According to r²SCAN, Rb2Cr2NpS6 [C2/m] has an average volume per atom of 25.1 Å3/atom.
At the r²SCAN level, Ti2Ta8Ir [C2/m] shows an average volume per atom of 17.3 Å3/atom.
At the r²SCAN level, rhombohedral Pd3Ga2S2 [R-3m, #166] shows an average volume per atom of 17.1 Å3/atom.
At the r²SCAN level, TlPbRhF6 [P-31c] shows an average volume per atom of 18.9 Å3/atom.
According to r²SCAN, tetragonal ordered Hf0.5Zr1.5Sb [P-4m2, #115] has an average volume per atom of 22.5 Å3/atom.
At the r²SCAN level, hexagonal Ba2LaAu6 [P6/mmm, #191] shows an average volume per atom of 26.7 Å3/atom.
According to r²SCAN, hexagonal Ca2PdIn3 [P6_3/mmc, #194] has an average volume per atom of 23.9 Å3/atom.
According to r²SCAN, antiperovskite Li3HTe has an average volume per atom of 14.8 Å3/atom.
According to r²SCAN, MnCo4Sn6 [Cm] has an average volume per atom of 18.2 Å3/atom.
At the r²SCAN level, trigonal Ta3MnGa2C2 [P3m1, #156] shows an average volume per atom of 13.7 Å3/atom.
In experiments on BiPS4 (Ibca), the volume is 24.13 Å³/atom (diffraction). According to r²SCAN+rVV10, monoclinic bismuth thiophosphate [P2_1/c, #14] has an average volume per atom of 24.8 Å3/atom.
At the r²SCAN level, tetragonal MgZrAs [P4/nmm, #129] shows an average volume per atom of 19.4 Å3/atom.
At the r²SCAN level, rhombohedral Mg4PtAu [R-3m, #166] shows an average volume per atom of 21.0 Å3/atom.
As measured, Ag(C4H4N2)(NO2) (C2/c) has a volume of 10.95 Å³/atom (220 K, diffraction). At the r²SCAN+rVV10 level, monoclinic Ag(C4H4N2)(NO2) [C2/c, #15] shows an average volume per atom of 10.2 Å3/atom.
At the r²SCAN+rVV10 level, Ba2AgZrS5 [Cmc21] shows an average volume per atom of 25.0 Å3/atom.
At the r²SCAN level, tetragonal Sr2Pd4Ge3Bi [P-4m2, #115] shows an average volume per atom of 21.2 Å3/atom.
At the r²SCAN level, Cs3Cd2SnF9 [P-3m1] shows an average volume per atom of 19.0 Å3/atom.
At the r²SCAN level, tetragonal ZrAuGe2 [P4/nmm, #129] shows an average volume per atom of 18.1 Å3/atom.
According to r²SCAN, orthorhombic La2YNi [Pnma, #62] has an average volume per atom of 29.4 Å3/atom.
Experiment gives FeWO4 (P2/c) a volume of 11.26 Å³/atom (diffraction). At the r²SCAN+U level, orthorhombic iron tungstate [Cmmm, #65] shows an average volume per atom of 10.9 Å3/atom.
At the r²SCAN level, tetragonal YNiRhB2C [I-4m2, #119] shows an average volume per atom of 11.4 Å3/atom.
At the r²SCAN level, orthorhombic Ca5PtAg2 [Pbam, #55] shows an average volume per atom of 28.7 Å3/atom.
According to r²SCAN+rVV10, trigonal Rb2NaIrCl6 [P-3m1, #164] has an average volume per atom of 26.9 Å3/atom.
At the r²SCAN level, orthorhombic ZnMnAlS4 [Imma, #74] shows an average volume per atom of 18.2 Å3/atom.
According to r²SCAN, Ba3Ga2 [C2/c] has an average volume per atom of 36.9 Å3/atom.
At the r²SCAN level, cubic Ba2PaNpO6 [Fm-3m, #225] shows an average volume per atom of 17.8 Å3/atom.
Experiment gives C5H9N3 (P21/c) a volume of 7.97 Å³/atom (213 K, diffraction). According to r²SCAN+rVV10, monoclinic C5H9N3 [P2_1/c, #14] has an average volume per atom of 7.3 Å3/atom.
According to r²SCAN, Pd6Cu2Sb [C2/m] has an average volume per atom of 14.9 Å3/atom.
At the r²SCAN level, monoclinic TiCu9 [C2/m, #12] shows an average volume per atom of 11.9 Å3/atom.
According to r²SCAN+U, triclinic BaV(PO4)2 [P-1, #2] has an average volume per atom of 13.2 Å3/atom.
According to r²SCAN, monoclinic NaBe2GaCl6 [C2/c, #15] has an average volume per atom of 22.7 Å3/atom.
According to r²SCAN, orthorhombic NbCuSi [Pnma, #62] has an average volume per atom of 13.9 Å3/atom.